Calculated properties

When PbHg3ZnS5 (#160) is calculated with r2SCAN, the energy of formation is -0.4 eV per atom.
We ran HSE06 on Ba2ScO3F (#129) and found that its elastic Debye temperature is 368.3 K.
We ran GLLB-SC on SnTiO3 (#166) (constrained to the ZnTiO3 lattice) (remark: doubtful: a control may not isolate what it is meant to, or may not be quite as described) and found that its theoretical band gap is 1.0 eV. Experiment gives unstrained SnTiO3 (R-3) a band gap of 1.82 eV (powder, diffuse reflectance).
When ScPt2Ga (P63/mmc) is calculated with PBEsol, the volume is 17 Å³ per atom.